Sr2Cu2ZnO2Se2 (space group I4/mmm, tetragonal); MACE-MPA-0 (machine-learned potential); shear modulus (Hill average): 23.63 GPa; Young's modulus (Hill average): 63.50 GPa; elastic constant C11: 132.3 GPa; elastic constant C12: 64.72 GPa; elastic constant C13: 37.63 GPa; elastic constant C33: 87.36 GPa
BaZn3Si (space group P4/nmm); PBEsol; volume: 20.4 Å³ per atom
Al2SeS (space group P-3m1, trigonal); r2SCAN+D3(BJ); volume: 23.2 Å³ per atom
ZrSn5Ga2O2 (space group Amm2); TM (remark: doubtful); density of states within about 0.2 eV of the Fermi level: 0.341 states/eV per atom
PtIrGeSi (space group Pm, monoclinic), under biaxial strain of -0.75% in the (010) plane; PBEsol; calculated band gap: 0.00 eV
VSn2TaTe7Se (space group Pm), at 8 GPa; r2SCAN+rVV10; reflectance at 589 nm: 49.31 %; refractive index at 589 nm: 3.122; extinction coefficient at 589 nm: 2.765; refractive index at 193 nm: 1.512; extinction coefficient at 193 nm: 2.227
B2 ScRu; WC; elastic constant C44: 49.97 GPa; Poisson's ratio (Hill average): 0.334; longitudinal speed of sound in a polycrystal: 5.627 km/s; transverse speed of sound in a polycrystal: 2.809 km/s; elastic Debye temperature: 372.3 K
Co2Pd2Fe (space group I4mm); r2SCAN (remark: doubtful: it relaxed to a cell whose proportions differ from the given one's by over 8%); magnetic moment: 1.52 μB per atom
PtNi6Cu (space group P4/mmm, tetragonal); r2SCAN; density: 11.21 g/cm³; mean distance to the nearest neighbour: 2.489 Å; lattice constant a: 3.582 Å; lattice constant c: 7.051 Å; mean distance from the Pt site to its 12 nearest neighbours: 2.545 Å
PdHgF6 (space group R-3, rhombohedral); TASK (remark: doubtful); hole mass (harmonic mean over directions): 3.097 m_e
Hf4GaSe8 (space group F-43m, cubic); HSE12; calculated band gap: 0.00 eV
SrCaAu2Ga2 (space group P-3m1), -3% uniaxial strain along [0001], other dimensions held; HSE06; calculated band gap: 0.00 eV
SrSiCl6 (space group Fm-3m), on the lattice of BaSiCl6; HSE06 (remark: doubtful); hole mass (harmonic mean over directions): 2.610 m_e
hcp nickel, under +1.5% shear between [0001] and [1-100]; rev-vdW-DF2; magnetic moment: 0.61 μB per atom; vs observed: unstrained Ni (Fm-3m): saturation moment per atom = 0.616 μB
KHg4Bi3 (space group P4/mmm, tetragonal), -4.5% biaxial strain in (001), no Poisson relaxation; PBEsol (remark: doubtful); density of states within about 0.2 eV of the Fermi level: 0.409 states/eV per atom
Cu4NiCd (space group P4/mmm, tetragonal), cell parameters taken from Pt4NiCd; PBEsol+SOC; calculated band gap: 0.00 eV
Ti3Rh2Cu2Al (space group Pmm2, orthorhombic), under biaxial strain of +1.6% in the (001) plane; PBEsol; reflectance at 589 nm: 53.62 %; refractive index at 589 nm: 3.121; extinction coefficient at 589 nm: 3.152; refractive index at 193 nm: 1.272; extinction coefficient at 193 nm: 2.100
PbZrS3 (space group Pm-3m, cubic); MACE-MPA-0 (machine-learned potential); volume: 25.0 Å³ per atom; vs observed: PbZrS3 (Pnma): volume = 23.63 Å³/atom (diffraction)
ZnInGaSe2Te2 (space group C2, monoclinic); PBEsol; lowest optical phonon at the zone centre (negative if imaginary): 54.64 cm⁻¹
RbKZnTe (space group F-43m, cubic); PBEsol; lowest optical phonon at the zone centre (negative if imaginary): 47.90 cm⁻¹; mean electronic relative permittivity: 7.103; long-wavelength refractive index (mean over directions): 2.665; birefringence (extraordinary less ordinary index): 0.000
Pb3CdSSe3 (space group P4mm, tetragonal), under biaxial strain of +0.5% in the (001) plane; r2SCAN; volume: 27.6 Å³ per atom
Ba2NiAg3Si2 (space group P3m1, trigonal), under an applied pressure of 4 GPa; r2SCAN+SOC; density of states within about 0.2 eV of the Fermi level: 0.407 states/eV per atom
C14H24Ge2 (space group C2/m, monoclinic); r2SCAN (remark: doubtful); electron effective mass: 2.56 electron masses
CoPtNiSi3 (space group Pmm2), +1% biaxial strain in the (100) plane; PBEsol; density of states within about 0.2 eV of the Fermi level: 0.547 states/eV per atom; energy relative to the unstrained cell: 0.644 meV/atom; mean in-plane stress, positive in tension: 0.824 GPa